DFT results

rVV10 gives VS2 (R-3m) (under biaxial strain of +1.6% in the (0001) plane, other dimensions fixed) (remark: without LO-TO splitting) an ω_max(Γ) of 390 cm^-1. Measurements on unstrained VS2 (P-3m1) find a highest zone-centre phonon of 390 cm⁻¹ (powder, 5 K, far-infrared absorption in a CsI pellet).
PET-OMat-S (machine-learned potential) predicts that Sr2CaAu (Amm2) has a lowest ω_opt(Γ) (< 0 if imaginary) of 59.47 cm^-1.
HSE06+D3(BJ) gives IBr (P2_1/c) (remark: doubtful: it relaxed to a cell whose proportions differ from the given one's by over 8%) a volume of 36 Å³/atom.
PBEsol gives antiperovskite Mn3SnN a total magnetic moment per atom of 0.5 μB/atom. Experimentally, Mn3SnN (Pm-3m) has a saturation moment per atom of 0.396 μB (perovskite, ferromagnetic, per Mn atom).
PBEsol predicts that Co2Ag3 (R-3m) has an electronic density of states near the Fermi level (within about 0.2 eV) of 1.018 states/eV per atom, an electron spin polarization in an energy window around EF of -71.65 %, a Hill-averaged shear modulus GH of 52.73 GPa, an E_VRH of 141.5 GPa, an elastic tensor component C11 of 255.0 GPa and an elastic tensor component C12 of 126.5 GPa.
PET-MAD-S 1.6 (machine-learned potential) gives In4GaAs4Sb (R3m) a volume of 29 Å³/atom.
r2SCAN predicts that ZnP2 (Pna2_1) has a one-third of the trace of the high-frequency dielectric tensor of 8.942 and an isotropically averaged refractive index n(λ → ∞) of 2.990. As measured, ZnP2 (P41212) has a refractive index of 3.115 (single crystal, at 632.8 nm, along c, 293 K).
r2SCAN predicts that MgOsO4 (P2/c) has a ρ of 7.114 g cm⁻³, a nearest-neighbor distance averaged over all atoms of 1.899 angstrom, a lattice constant a of 4.553 angstrom, a b of 5.593 angstrom, a c of 5.110 angstrom and an angle between the a and c axes of the conventional cell of 92.46 °.
r2SCAN+SOC gives ScNb3Zr2 (P-62m) an electronic density of states near the Fermi level (within about 0.2 eV) of 1.180 states/eV per atom.
HSE06 gives SrCd2F6 (P-31m) a ΔEf of -2.9 eV atom⁻¹.
PBEsol gives Rb3OI (Pm-3m) (remark: without LO-TO splitting) an ω_max(Γ) of 160 cm^-1.
SCAN+rVV10 gives ZrSi4C5 (P3m1) a conduction-band effective mass of 0.70 m_e.
PBEsol predicts that NbSnSe2 (P-6m2) has an electronic density of states near the Fermi level (within about 0.4 eV) of 0.426 states/eV per atom and a maximum zone-centre vibrational frequency of the computational cell of 326.5 cm^-1.
HSE06 predicts that Pd2AgAs (Fm-3m) has a lowest ω_opt(Γ) (< 0 if imaginary) of 96.78 cm^-1.
PBEsol gives CaZn2Si2 (I4/mmm) a volume of 18 Å³/atom.
r2SCAN+rVV10 predicts that MgCd3SSe3 (R3m) has a directionally averaged hole effective mass (harmonic mean) of 0.354 m_e.
PBEsol predicts that Mg3BN3 (P4/mmm) has a volume of 11 Å³/atom. As measured, Mg3BN3 (P63/mmc) has a volume of 12.46 Å³/atom (diffraction).
PET-OMAD-S+D3(BJ) (machine-learned potential) gives Zr3SeS5 (R3) (remark: without LO-TO splitting) an ω_max(Γ) of 337 cm^-1.
optPBE-vdW gives AgAlSn (F-43m) an electronic density of states near the Fermi level (within about 0.2 eV) of 0.380 states/eV per atom, an average band velocity magnitude at EF of 10.82 10⁵ m/s, a ħω_p (directional average) of 7.246 eV and a directionally averaged resistivity–mean free path product of 10.70 10⁻¹⁶ Ω m².
r2SCAN+rVV10 predicts that CdI2-type GeI2 (P-3m1) (+1.5% biaxial strain in the (0001) plane) has a volume of 36 Å³/atom. In the lab, unstrained GeI2 (P-6m2) shows a volume of 32.94 Å³/atom (diffraction).
DD-RSH-CAM gives HfSn3S7Se (P3m1) a calculated smallest valence-to-conduction band gap at the same k-point of 2.358 eV.
PBEsol gives tetragonal AgInSe2 a volume of 27 Å³/atom. Experiment gives it a volume of 27.00 Å³/atom (diffraction).
HSEsol predicts that Sr4Mn4Sn3Ge (I4mm) (remark: not the ground state) has a calculated bandgap energy of 0.0 eV.
PBEsol gives NaLiHfF6 (P312) (remark: doubtful) a conduction-band effective mass of 0.61 m_e.
HSE06 predicts that Ru5Ge (P2/m) has a volume of 14 Å³/atom.
SG4 predicts that ZrTiAg2In2 (P-4m2) has a maximum zone-centre vibrational frequency of the computational cell of 215.7 cm^-1 and an E_mix (ref. ZrAgIn and TiAgIn, both F-43m) of 9.250 meV per atom.
PBEsol gives ordered Hf0.25Zr0.75Pt2 (Immm) (remark: without LO-TO splitting) an ω_max(Γ) of 195 cm^-1.
r2SCAN+D3(BJ) predicts that Sc6YGaO12 (R-3) has a static dielectric constant of 15.
r2SCAN predicts that CaSnP2 (I-42d) has a ρ of 3.401 g cm⁻³, a nearest-neighbor distance averaged over all atoms of 2.593 angstrom, a lattice constant a of 6.826 angstrom, a c of 9.251 angstrom and an average distance from the P site to its 2 nearest neighbors of 2.499 angstrom.
PET-OMAD-S (machine-learned potential) predicts that Na2PdH6 (Fm-3m) has a ΔEf of -0.2 eV atom⁻¹.
r2SCAN+SOC gives MoAs2 (C2/m) (-1.6% biaxial strain in the (001) plane) a calculated bandgap energy of 0.0 eV. As measured, unstrained MoAs2 (C2/m) has a band gap of 0 eV (a metal, no gap).
PBEsol predicts that SnSi6C (P3m1) (at 15 GPa) has a lattice constant a of 3.496 angstrom, a c of 12.48 angstrom, a ρ of 3.763 g cm⁻³, a nearest-neighbor distance averaged over all atoms of 2.167 angstrom, a shortest bond length from C to its first coordination sphere of 2.065 angstrom and a longest center-to-vertex distance in the C coordination polyhedron of 2.142 angstrom.